Simulation summary

* AlPO4 [P6222]: GW (G0W0@HSE06) theoretical minimum direct energy gap 9.359 eV
* Hf5Fe4Ga [P4/mmm, No. 123]: r²SCAN (remark: doubtful) V/N 16 Å3/atom
* Sc4STe5 [C2/m, No. 12]: r²SCAN V/N 28 Å3/atom
* BaZn2Si [Pmmn, No. 59]: PBEsol density of electronic states g(E) within roughly 0.2 eV on either side of the Fermi level 0.411 states/eV per atom, Voigt–Reuss–Hill shear modulus 30.75 GPa, VRH Young's modulus 77.31 GPa, ΔE (vs. R3m phase) -16.10 meV per atom, Voigt-Reuss-Hill Poisson ratio ν_VRH 0.257, longitudinal wave speed cL in a polycrystal 4.052 km s⁻¹
* CuNbO3 [P2_1/c, No. 14]: PBEsol V/N 11 Å3/atom [measured: CuNbO3 (C2/m): volume 13.54 Å³/atom (diffraction)]
* Fe3Co4Ni5 [Pmm2, No. 25]: TPSS magnetic moment per atom 1.5 μB per atom
* Mo15Co [Pm-3m, No. 221], under uniaxial strain of +0.75% in the [111] direction: SevenNet-0 (machine-learned potential) energy relative to the unstrained structure 0.076 meV per atom, uniaxial stress σ (positive in tension) 0.215 GPa
* La2Rh3Cd [R-3m, No. 166]: HSE06 (remark: without LO-TO splitting) maximum zone-center phonon frequency (no LO-TO splitting) 267 1/cm